| crystal | space group | theory | result |
|---|---|---|---|
| selenium defect in Al<sub>39</sub>Ga<sub>9</sub>N<sub>48</sub> | - | r2SCAN (Freysoldt) | (+/−) depth -0.249 eV; correlation energy U 0.603 eV; optical ionisation energy 0.539 eV |
| In1 Se14 Sm6 Tl7 | R-3, no. 148 | the Hubbard-I limit (on PBEsol, with multiplets scaled to measurement) | f ion's valence in the Hubbard-I limit 3; energy to bring an electron from the filled bands into the f shell, in the Hubbard-I limit 1.9 eV |
| Co1 Ni2 Sc3 Y3 | P-62m, no. 189 | DFT-r2SCAN | formation energy -0.20 eV per atom |
| Bi1 Pb1 Pt1 | P2<sub>1</sub>3, no. 198 | r2SCAN+rVV10 | volume 25.5 Å³ per atom |